DFT results

With DFT (PBEsol), we obtain for cubic BaZrO3 (+2% strain applied along the [111] axis) a strain energy per atom of 3.931 meV/atom and a uniaxial stress (+ tensile, − compressive) of 4.292 GPa.
With DFT (PBE), we obtain for Hf3Ni2Si3 (Cmcm) (+1.2% biaxial strain in the (100) plane) an electronic density of states near the Fermi level (within about 0.4 eV) of 0.483 states/eV per atom.
With DFT (PBEsol), we obtain for InAlSb2 (P-4m2, No. 115) (+1% strain applied along the [100] axis) a minimum optical phonon frequency ω_min at the Γ point (imaginary modes negative) of 47.74 1/cm.
With DFT (PBE), we obtain for MgCdS2 (P3m1, No. 156) a calculated band gap of 1.92 eV.
Calculations on SiGe (P3m1, No. 156) (+2% equibiaxial strain in (0001)) with mBJ yield a calculated band gap of 0.84 eV. In the lab, Si0.5Ge0.5 (alloy, amorphous) shows an optical gap of 1.43 eV (film, hydrogenated a-Si,Ge:H, about 50 at.% Ge, magnetron sputtered, Tauc plot).
Calculations on a sheet of GaS with r2SCAN+SOC yield a minimum optical phonon frequency ω_min at the Γ point (imaginary modes negative) of 73.76 1/cm.
With vdW-DF-cx, we obtain for Nb2AsP (Imm2, No. 44) (applied [010]–[100] shear of +4.5%) (remark: doubtful) an electronic density of states near the Fermi level (within about 0.2 eV) of 0.180 states/eV per atom and a Fermi-surface average of vF of 3.005 10⁵ m/s.
Calculations on TaNb3As2P2 (Cm, No. 8) (+0.75% equibiaxial strain in (010)) with PET-OMat-S (machine-learned potential) yield a cell volume per atom of 17.1 Å3/atom.
Calculations on CdZn2Te3 (P3m1, No. 156) (+1% strain applied along the [1-100] axis) with PET-MAD-S 1.6 (machine-learned potential) yield a cell volume per atom of 30.8 Å3/atom.
With PBE+D3(BJ), we obtain for AgAlO2 (P63/mmc) (at 8 GPa) a cell volume per atom of 10.6 Å3/atom. Measurements on AgAlO2 (P63/mmc) at ambient pressure find a volume of 11.09 Å³/atom (diffraction).
Calculations on Ru2PtNi (P3m1) (-0.5% biaxial strain in the (0001) plane) with optB88-vdW (remark: doubtful: the average over energy may be far from the value at the Fermi level itself, and can even change the other way) yield an electronic density of states near the Fermi level (within about 0.2 eV) of 1.345 states/eV per atom.
With DFT (PBEsol), we obtain for an isolated sheet of HfZrSe4 (uniaxially strained by +3% along a shortest lattice vector, transverse dimensions unchanged) a conduction band minimum below the vacuum level of 5.13 eV.
Calculations on Sr2BiNbO6 (I4/m) with TPSS (remark: doubtful: it includes the strain energy of another functional's geometry) yield an enthalpy of formation of -2.50 eV atom⁻¹.
With MACE-MPA-0 (machine-learned potential), we obtain for ScMn2Sb2 (P-3m1) (+2.4% biaxial strain in the (0001) plane) a cell volume per atom of 22.3 Å3/atom.
Calculations on Fe2Si5 (P4/mmm, No. 123) with PBE+D2 (remark: doubtful: it includes the strain energy of another functional's geometry) yield an enthalpy of formation of -0.28 eV atom⁻¹.
With DFT (PBEsol), we obtain for Au10SnBi (C2) (remark: doubtful: it includes the strain energy of another functional's geometry) an enthalpy of formation of 0.01 eV atom⁻¹.